First-principles data

* cubic table salt in #225, cleavage along the (110) plane, sodium and chlorine in the top layer of each fracture surface, split between planes spaced 1.98 Å apart: r2SCAN (remark: on a k-mesh that may miss the band edges) calculated band gap at a rigid opening of 0.15 Å 5.94 eV, calculated band gap at a rigid opening of 0.3 Å 5.83 eV, calculated band gap at a rigid opening of 0.45 Å 5.72 eV, calculated band gap at a rigid opening of 0.54 Å 5.65 eV, calculated band gap at a rigid opening of 0.6 Å 5.60 eV, calculated band gap at a rigid opening of 0.8 Å 5.46 eV
* Si in Fd-3m, in shear on (111) along [1-10], other stresses relaxed: HSE06 on r2SCAN geometries (remark: on a coarse k-mesh that may miss the band edges) energy gap E_g at the strain of maximum r2SCAN stress 0.00 eV
* cubic carbon in #227, cleavage along the (111) plane, cleaved between atomic layers spaced 1.54 Å apart: r2SCAN (remark: on a k-mesh that may miss the band edges) calculated band gap at a rigid opening of 1.4 Å 2.10 eV, calculated band gap at a rigid opening of 1.9 Å 1.99 eV, calculated band gap at a rigid opening of 2.6 Å 1.78 eV, calculated band gap at a rigid opening of 3.6 Å 1.74 eV
* cubic calcium fluoride in #225, C1 fluorite lattice, fully relaxed shear along [110] on the (001) plane: r2SCAN (remark: on a k-mesh that may miss the band edges) calculated band gap at 17.5% shear strain 7.98 eV
* hexagonal molybdenum phosphide in #187, unsupported nanowire of diameter 0.81 nm with its axis along [10-10], made, modeled as a periodic Mo10P10 cell of 20 atoms: PBEsol + non-self-consistent spin-orbit coupling on rescaled r2SCAN geometries (remark: partly reconstructed from the ideal cut) calculated bandgap 0.07 eV; vs measured: undoped MoP (P-6m2): band gap 0 eV (a metal, no gap)
* PtSi in Pnma, free-standing 0.44 nm diameter [001] nanowire, 6 atoms per repeat, as Pt3Si3: RPBE on rescaled r2SCAN geometries (remark: partly reconstructed from the ideal cut) calculated bandgap 0.51 eV; vs measured: undoped PtSi (B31, Pnma): band gap 0 eV (a metal, no gap)
* hexagonal aluminum nitride in #186, wurtzite-type, compressed along [2-1-10] with transverse and shear stresses relaxed to zero: HSE06 on r2SCAN geometries (remark: past the first instability in r2SCAN; on a coarse k-mesh that may miss the band edges) energy gap E_g at the strain of maximum r2SCAN stress 0.16 eV
* Sb2Te3 in R-3m, cleavage on the (0001) plane, tetradymite structure, cut between atomic planes 2.98 Å apart, with Te outermost on both sides: r2SCAN+rVV10 (remark: on a k-mesh that may miss the band edges) calculated band gap at a rigid opening of 0.15 Å 0.33 eV, calculated band gap at a rigid opening of 0.3 Å 0.37 eV, calculated band gap at a rigid opening of 0.45 Å 0.41 eV, calculated band gap at a rigid opening of 0.6 Å 0.44 eV, calculated band gap at a rigid opening of 0.8 Å 0.47 eV, calculated band gap at a rigid opening of 0.96 Å 0.49 eV
* tetragonal zirconium dioxide in #137, tetragonal structure, in shear on (010) along [100], other stresses relaxed: HSE06 on r2SCAN geometries (remark: past the first instability in r2SCAN; on a coarse k-mesh that may miss the band edges) energy gap E_g at the strain of maximum r2SCAN stress 4.52 eV
* GaAs in F-43m, ordered alloy with Si on 1 of 8 As sites, neutral Ga8As7Si cell of symmetry F-43m, in tension along [111], other stresses relaxed: r2SCAN (remark: on a k-mesh that may miss the band edges) calculated band gap at 12.5% tensile strain (highest occupied to lowest unoccupied level, zero if the solute adds carriers) 0.00 eV, calculated band gap at 15% tensile strain (highest occupied to lowest unoccupied level, zero if the solute adds carriers) 0.00 eV, calculated band gap at 16.6% tensile strain (highest occupied to lowest unoccupied level, zero if the solute adds carriers) 0.00 eV, calculated band gap at 17.5% tensile strain (highest occupied to lowest unoccupied level, zero if the solute adds carriers) 0.00 eV, calculated band gap at 18.8% tensile strain (highest occupied to lowest unoccupied level, zero if the solute adds carriers) 0.00 eV, calculated band gap at 20% tensile strain (highest occupied to lowest unoccupied level, zero if the solute adds carriers) 0.00 eV
* trigonal silicon dioxide in #152, alpha-quartz form, [2-1-10] tensile test, cell otherwise relaxed: r2SCAN (remark: on a k-mesh that may miss the band edges) calculated bandgap under a tensile strain of 0% 6.62 eV, calculated bandgap under a tensile strain of 1% 6.59 eV, calculated bandgap under a tensile strain of 2.5% 6.52 eV, calculated bandgap under a tensile strain of 5% 6.38 eV, calculated bandgap under a tensile strain of 7.5% 6.26 eV, calculated bandgap under a tensile strain of 10% 6.11 eV
* Ge in Fd-3m, cleavage through a sheet of interstitial H in the (111) plane, 7.16 H per nm² or 1 per primitive cell of the plane, neutral cell, cut between atomic planes 2.46 Å apart, with H in the crystal before cleaving: r2SCAN (remark: the guests' form in the crystal is probably only metastable; on a k-mesh that may miss the band edges) calculated band gap including any defect levels 0.00 eV
* cubic indium(III) antimonide in #216: r2SCAN (remark: on a k-mesh that may miss the band edges) calculated bandgap 0.00 eV; vs measured: band gap 0.18 eV (zincblende, 298 K)
* cubic gallium(III) phosphide in #216, [100] tensile deformation with full transverse and shear relaxation: r2SCAN (remark: on a coarse k-mesh that may miss the band edges) energy gap E_g at the strain of maximum r2SCAN stress 0.00 eV
* rhombohedral aluminum oxide in #167, α-Al2O3 structure type, shear plane (01-12), shear direction [01-1-1], other σ_ij = 0: r2SCAN (remark: on a coarse k-mesh that may miss the band edges) energy gap E_g at the strain of maximum r2SCAN stress 4.83 eV
* cubic lead(II) telluride in #225, cleavage along the (100) plane, lead and tellurium in the top layer of each fracture surface, split between planes spaced 3.27 Å apart: r2SCAN (remark: on a k-mesh that may miss the band edges) calculated band gap at a rigid opening of 0.15 Å 1.38 eV, calculated band gap at a rigid opening of 0.3 Å 1.37 eV, calculated band gap at a rigid opening of 0.45 Å 1.35 eV, calculated band gap at a rigid opening of 0.6 Å 1.32 eV, calculated band gap at a rigid opening of 0.8 Å 1.28 eV, calculated band gap at a rigid opening of 1.05 Å 1.24 eV